Computed values

## TiWAl10 (P312)
DFT-r2SCAN results
remark: doubtful
volume: 15.5 Å3/atom

## InSb (P$\bar{6}$m2, No. 187)
AM05 results
volume: 25.9 Å3/atom
measured: InSb (F-43m): volume 33.98 Å³/atom (diffraction)

## Cd$_3$Be$_2$STe$_4$ (Cm, No. 8)
DFT-r2SCAN results
volume: 27.6 Å3/atom

## K$_4$Li$_2$AlGaP$_4$ (I222, No. 23), P = 2 GPa
DFT-r2SCAN results
volume: 21.8 Å3/atom

## NaLi$_5$S$_6$ (R32, No. 155)
DFT-r2SCAN results
volume: 17.9 Å3/atom

## CdTe (Pnma, No. 62)
r²SCAN+D3(BJ) results
volume: 33.4 Å3/atom
measured: CdTe (F-43m): volume 34.01 Å³/atom (diffraction)

## K$_2$CaSnO$_4$ (P2/m, No. 10)
TM results
volume: 15.0 Å3/atom

## Ti$_2$InC (R3m, No. 160)
DFT-PBEsol results
volume: 14.7 Å3/atom

## YIrFeB$_2$ (I$\bar{4}$m2, No. 119)
DFT (LDA) results
volume: 12.6 Å3/atom

## Sn$_3$Cl$_8$ (P2$_1$/c, No. 14)
rVV10 results
volume: 27.4 Å3/atom

## Nb$_2$Pt$_3$ (I4/mmm, No. 139)
DFT-r2SCAN results
volume: 16.0 Å3/atom

## SrLa$_2$Al$_2$Ge$_4$ (P1, No. 1), Cm-type ordering
PET-MAD-S 1.6 (machine-learned potential) results
volume: 23.5 Å3/atom

## TiNb3S6Se2 (R-3m)
DFT-r2SCAN results
volume: 20.5 Å3/atom

## K$_2$LiCrH$_6$ (P$\bar{3}$m1, No. 164)
DFT-PBEsol results
volume: 13.7 Å3/atom

## CBr$_4$ phase II, P = 2 GPa
r²SCAN+rVV10 results
volume: 25.5 Å3/atom
measured: CBr4 (C2/c) at ambient pressure: volume 31.88 Å³/atom (diffraction)

## WCo$_3$ (R$\bar{3}$m, No. 166)
MACE-MPA-0 (machine-learned potential) results
volume: 11.6 Å3/atom
measured: WCo3 (P63/mmc): volume 11.69 Å³/atom (diffraction)

## IrSb (P6$_3$/mmc, No. 194)
TM results
volume: 19.1 Å3/atom

## Cu9In2Ge (P4/mmm), +1% biaxial strain in the (110) plane
DFT-HSE06 results
volume: 13.9 Å3/atom

## NbMnIrAl (F-43m)
DFT-PBEsol results
volume: 13.9 Å3/atom

## Sc$_2$InS (R$\bar{3}$m, No. 166)
DFT-r2SCAN results
volume: 20.9 Å3/atom

## ScOI (C2/m, No. 12), -3% isotropic strain within the (100) plane
PET-MAD-S 1.6+D3(BJ) (machine-learned potential) results
volume: 21.1 Å3/atom

## C$_4$H$_6$Cl$_{10}$Ge$_4$ (P$\bar{1}$, No. 2), -1% uniaxial deformation along [010]
HSE06+D3 results
volume: 20.5 Å3/atom

## Hf$_2$Pt$_3$Cu$_3$ (Pmmm, No. 47)
DFT-r2SCAN results
volume: 15.2 Å3/atom

## CdAs$_2$ (I4$_1$22, No. 98), -1% isotropic strain within the (110) plane
SevenNet-l3i5+D3(BJ) (machine-learned potential) results
volume: 24.6 Å3/atom

## TaMo$_3$S$_7$Se (Cm, No. 8)
r²SCAN+D3(BJ) results
volume: 18.5 Å3/atom

## scheelite SrWO4 (I41/a), -2.4% biaxial strain in the (110) plane
DFT-r2SCAN results
volume: 14.3 Å3/atom

## LiLu$_2$NbO$_6$ (P2$_1$/c, No. 14), +0.8% isotropic strain within the (010) plane
DFT-PBEsol results
volume: 11.5 Å3/atom

## BaScAgSe3 (P21/m)
PET-OMat-S (machine-learned potential) results
volume: 26.5 Å3/atom

## Ta$_3$Si (I$\bar{4}$, No. 82)
r²SCAN+SOC results
volume: 16.8 Å3/atom

## GaAl2N3 (Amm2)
PET-MAD-S 1.6 (machine-learned potential) results
volume: 10.2 Å3/atom

## CsH5P2O8 (P-1)
DFT-r2SCAN results
volume: 12.1 Å3/atom
measured: volume 12.22 Å³/atom (diffraction)

## ordered PbGe$_{0.75}$Sn$_{0.25}$ (Cmm2, No. 35), +2% isotropic strain within the (100) plane
DFT-PBEsol results
volume: 33.2 Å3/atom